{"formula": "La2Ti2SiO9", "sg": "C2/m", "xc": "HSE", "formation energy [eV per atom]": -3.4}
{"formula": "scheelite-type CaMoO4", "case": "+0.5% (110) biaxial strain", "xc": "HSE", "volume [Å³ per atom]": 13, "expt.": "unstrained CaMoO4 (I41/a): volume = 12.98 Å³/atom (diffraction)"}
{"formula": "orthorhombic CuPd2Al4", "sg": "Cmmm", "xc": "GGA-PBEsol", "lowest optical phonon at the zone centre (negative if imaginary) [cm⁻¹]": 104.0, "electron-phonon coupling constant λ": 0.324, "electrons' mean free path at 300 K [nm]": 14.08}
{"formula": "monoclinic PdSnS4", "sg": "C2/m", "xc": "r2SCAN+D3(BJ)", "mean distance from the S site to its 3 nearest neighbours [Å]": 2.477}
{"formula": "tetragonal Ta3Te2", "sg": "I4/mmm", "xc": "r2SCAN+D3(BJ)", "volume [Å³ per atom]": 22}
{"formula": "cubic Sc2RhZn", "sg": "Fm-3m", "xc": "HSE", "remark": "without LO-TO splitting", "highest zone-center phonon frequency [cm⁻¹]": 251}
{"formula": "rhombohedral CdPb3Se3Te", "sg": "R3m", "xc": "mTASK", "mean electron effective mass [electron masses]": 0.29}
{"formula": "cubic ordered Sr0.25Ca0.75O", "sg": "Pm-3m", "case": "+2% (001) biaxial strain", "xc": "rigid-ion Morse (force field)", "energy relative to the unstrained cell [meV/atom]": 8.492, "mean in-plane stress, positive in tension [GPa]": 4.426}
{"formula": "cubic ScZrRhCu", "sg": "F-43m", "case": "pressure: 3 GPa", "xc": "PET-OMAD-S (machine-learned potential)", "remark": "without LO-TO splitting", "highest zone-center phonon frequency [cm⁻¹]": 239}
{"formula": "Cs2RbBr3", "sg": "P-3m1", "xc": "r²SCAN", "volume [Å³ per atom]": 46}
{"formula": "tetragonal RbHCl2", "sg": "I4/mcm", "xc": "GGA-PBEsol", "static dielectric constant": 7}
{"formula": "tetragonal BeHg2MgTe4", "sg": "I-4", "xc": "r²SCAN", "remark": "without LO-TO splitting", "highest zone-center phonon frequency [cm⁻¹]": 418}
{"formula": "rhombohedral LaNiZnSi", "sg": "R3m", "xc": "GGA-PBEsol", "remark": "without LO-TO splitting", "highest zone-center phonon frequency [cm⁻¹]": 345}
{"formula": "rhombohedral W2GaC", "sg": "R3m", "case": "+1.2% (0001) biaxial strain", "xc": "vdW-DF-cx", "density of states within about 0.2 eV of the Fermi level [states/eV per atom]": 0.596, "mean Fermi velocity [10⁵ m/s]": 4.843}
{"formula": "tetragonal BaPdAlSi2", "sg": "I4mm", "xc": "r²SCAN", "volume [Å³ per atom]": 21}
{"formula": "monoclinic CsVOBr2Cl2", "sg": "C2", "xc": "PET-OMAD-S (machine-learned potential)", "elastic Debye temperature [K]": 105.5}
{"formula": "orthorhombic ordered PbHf0.5Ti0.5O3", "sg": "Imm2", "xc": "HISS+SOC", "bulk modulus [GPa]": 130}
{"formula": "orthorhombic AlGaTe3", "sg": "Cmc21", "xc": "HSE06+D3(BJ)", "remark": "without LO-TO splitting", "highest zone-center phonon frequency [cm⁻¹]": 304}
{"formula": "rhombohedral ZnSiS3", "sg": "R-3", "xc": "rVV10", "remark": "without LO-TO splitting", "highest zone-center phonon frequency [cm⁻¹]": 450}
{"formula": "monoclinic K2AcSbSe4", "sg": "P2/m", "xc": "BLYP", "formation energy [eV per atom]": -1.3}
{"formula": "Cu2ZnBr4", "sg": "P-42m", "xc": "PBEsol+D3(BJ)-ATM", "mean electron effective mass [electron masses]": 0.22}
{"formula": "hexagonal ordered Ga0.5Al0.5Se", "sg": "P-6m2", "case": "lattice parameters set to GaAlTe2 values", "xc": "PET-OMAD-S+D3(BJ) (machine-learned potential)", "remark": "without LO-TO splitting", "highest zone-center phonon frequency [cm⁻¹]": 417}
{"formula": "scheelite-type ScVO4", "sg": "I41/a", "xc": "GGA-PBEsol", "shear modulus (Hill average) [GPa]": 38.68, "Young's modulus (Hill average) [GPa]": 108.0, "elastic constant C11 [GPa]": 299.1, "elastic constant C12 [GPa]": 147.5, "elastic constant C13 [GPa]": 111.0, "elastic constant C33 [GPa]": 235.4}
{"formula": "rhombohedral Mg2RuIn3", "sg": "R-3m", "xc": "PBEsol+DMFT", "largest lasting moment of a d shell in the paramagnet [μB]": 0.126, "largest instantaneous moment of a d shell [μB]": 1.413, "mass enhancement of the quasiparticles": 1.119}